Simulation summary

Cu2SiS3 (space group Cmc21), Cd substituting for Cu, 1 in 12 / CAM-B3LYP (remark: doubtful) / calculated max. energy gap near E_F 3.714 eV; vs measured: undoped Cu2SiS3 (phase not stated): band gap = 2.56 eV
SrCaSn2Te4 (strontium calcium tin telluride) (space group P2/m), Bi on the Sn site (Bi_Sn) (site 1 of 2), 1/8 substitution / r²SCAN+rVV10 / calculated max. energy gap near E_F 1.104 eV / calculated E_LUMO − E_HOMO 0.000 eV
AcSrO2I (space group I4mm) / r2SCAN / calculated max. energy gap near E_F 3.683 eV / calculated E_LUMO − E_HOMO 3.683 eV
Cs3RbBr4 (cesium rubidium bromide) (space group I4/mmm), neutral O interstitial (O_i), 32-site supercell / HSE06+SOC / calculated max. energy gap near E_F 4.473 eV / calculated E_LUMO − E_HOMO 4.473 eV
Al2PN (space group Cm) / PBE0 / calculated max. energy gap near E_F 3.815 eV / calculated E_LUMO − E_HOMO 3.815 eV
ReK3C4N4O2 (space group P-1), Ga on the C site (Ga_C) (site 1 of 2), 1/8 substitution / HSE06 (remark: doubtful: two programs disagree under PBEsol) / calculated max. energy gap near E_F 2.351 eV
In2Al4As3Sb3 (space group P3m1), neutral In vacancy (next to 4 As), 48-atom cell / HSE06 (remark: doubtful: the moment doesn't fit the electron count, so bands are partly filled on this k-mesh) / calculated max. energy gap near E_F 0.495 eV / calculated E_LUMO − E_HOMO 0.000 eV / total spin magnetic moment of the cell 2 μ_B / maximum local spin moment 0.325 μ_B
Al3Ga2As4Sb (space group Imm2) / DD-RSH-CAM+SOC / calculated max. energy gap near E_F 1.396 eV / calculated E_LUMO − E_HOMO 1.396 eV
Cd2MgSeTe2 (space group Cm), neutral Te vacancy defect (Vac_Te) (site 2 of 4), 36-site supercell / HSE12 / calculated max. energy gap near E_F 2.240 eV / calculated E_LUMO − E_HOMO 2.240 eV
K2CaSnO4 (space group P2/m) / HSE06 / calculated max. energy gap near E_F 3.704 eV / calculated E_LUMO − E_HOMO 3.704 eV
alpha-SnS (space group Pnma), Re substituting for Sn, 1 in 16 / HSE06 / calculated max. energy gap near E_F 0.513 eV / calculated E_LUMO − E_HOMO 0.513 eV / total spin magnetic moment of the cell 1 μ_B; vs measured: undoped SnS (Pnma): band gap = 1.09 eV
Ga3InP3As (space group Cm), Si on the P site (Si_P) (site 2 of 4), 1/12 substitution / r²SCAN+SOC / calculated max. energy gap near E_F 1.256 eV / calculated E_LUMO − E_HOMO 0.000 eV
hexagonal GaTe, Zr on the Ga site (Zr_Ga), 1/16 substitution / r²SCAN+rVV10+SOC / calculated max. energy gap near E_F 0.328 eV / calculated E_LUMO − E_HOMO 0.000 eV; vs measured: GaTe (P63/mmc): smallest direct gap = 1.45 eV (film, optical transmission)
LuIn8As9 (lutetium indium arsenide) (space group Cm), middle impurity pair / r2SCAN / calculated max. energy gap near E_F 0.607 eV / calculated E_LUMO − E_HOMO 0.607 eV
GaNbO4 (gallium niobium oxide) (space group P2/c) / PBEsol / calculated max. energy gap near E_F 3.096 eV / calculated E_LUMO − E_HOMO 3.096 eV
YLuF6 (yttrium lutetium fluoride) (space group Fm-3m) / PBE0@PBE / calculated max. energy gap near E_F 10.11 eV / calculated E_LUMO − E_HOMO 10.11 eV
Mg4STe3 (space group Pmn2_1), Ga on the Mg site (Ga_Mg) (site 3 of 3), 1/16 substitution / LDA (remark: doubtful: the moment doesn't fit the electron count, so bands are partly filled on this k-mesh) / calculated max. energy gap near E_F 1.315 eV / calculated E_LUMO − E_HOMO 0.000 eV
Cd3HgTe4 (cadmium mercury telluride) (space group Pmm2), Zn on the Cd site (Zn_Cd) (site 2 of 2), 1/12 substitution / PBEsol / calculated max. energy gap near E_F 0.269 eV / calculated E_LUMO − E_HOMO 0.269 eV; vs measured: Cd0.75Hg0.25Te (alloy, F-43m): optical gap = 1.15 eV (film, electrodeposited as x = 0.72, annealed at 300 C with Hg loss, optical absorption)
BeZnTe2 (beryllium zinc telluride) (space group P3m1), neutral Te-on-Zn antisite (Te_Zn), 36-site supercell / DSH / calculated max. energy gap near E_F 1.543 eV / calculated E_LUMO − E_HOMO 1.543 eV
SnSi5C6 (space group Pmm2), neutral O interstitial (O_i), 48-site supercell / LAK / calculated max. energy gap near E_F 1.432 eV / calculated E_LUMO − E_HOMO 1.432 eV
Sr2PtH4 (strontium platinum hydride) (space group I4/mmm) / LDA / calculated max. energy gap near E_F 1.052 eV / calculated E_LUMO − E_HOMO 1.052 eV
HfO2 (space group P42/nmc), Ce substituting for Hf, 1 in 8 / HSE06 / calculated max. energy gap near E_F 3.981 eV / calculated E_LUMO − E_HOMO 3.981 eV; vs measured: undoped HfO2 (monoclinic, P21/c): band gap = 6.0 eV (approximate)
TiRuAl2 (space group F-43m) / LAK / calculated max. energy gap near E_F 0.665 eV / calculated E_LUMO − E_HOMO 0.665 eV
Mg3ZnO4 (magnesium zinc oxide) (space group P-43m) / LDA / calculated max. energy gap near E_F 2.784 eV / calculated E_LUMO − E_HOMO 2.784 eV
In2GaAlSb4 (indium gallium aluminum antimonide) (space group P-4m2) / HSE06 / calculated max. energy gap near E_F 0.684 eV / calculated E_LUMO − E_HOMO 0.684 eV
Al2Te3 (aluminum telluride) (space group Cc), Hg on the Al site (Hg_Al) (site 2 of 2), 1/24 substitution / HSE06 / calculated max. energy gap near E_F 2.097 eV / calculated E_LUMO − E_HOMO 0.000 eV; vs measured: undoped Al2Te3 (phase not stated): band gap = 2.5 eV
ferroelectric NbLiO3, Se on the Nb site (Se_Nb), 1/8 substitution / HSE06 / calculated max. energy gap near E_F 2.133 eV / calculated E_LUMO − E_HOMO 1.038 eV / total spin magnetic moment of the cell 1 μ_B / maximum local spin moment 0.157 μ_B; vs measured: undoped NbLiO3 (R3c): optical gap = 3.8 eV (single crystal, onset of fundamental absorption, approximate)
CsB3H8 (space group Cmcm) / HSE06 / calculated max. energy gap near E_F 7.054 eV / calculated E_LUMO − E_HOMO 7.054 eV
Si5GeSn4 (space group Imm2), neutral Sn-on-Si antisite (Sn_Si) (site 5 of 5), 30-site supercell / GW (G0W0 from r²SCAN) / calculated max. energy gap near E_F 0.597 eV / calculated E_LUMO − E_HOMO 0.597 eV
MgHgI2 (space group P63/mmc) / DSH / calculated max. energy gap near E_F 4.625 eV / calculated E_LUMO − E_HOMO 4.625 eV
Na2ScCrO4 (space group P2/m), neutral O vacancy (6-fold site), 32-atom cell / LDA / calculated max. energy gap near E_F 0.702 eV / calculated E_LUMO − E_HOMO 0.702 eV
orthorhombic MgGeN2 (space group Pna2_1) / DD-PBE0 / calculated max. energy gap near E_F 4.618 eV / calculated E_LUMO − E_HOMO 4.618 eV; vs measured: MgGeN2 (Pna21): band gap = 4.28 eV (film, optical transmittance)